DFT results

AgK2F4 (I4/mmm); vdW-DF-C09; volume: 17 Å³/atom; vs measured: AgK2F4 (Cmce): volume = 17.95 Å³/atom (200 K, diffraction)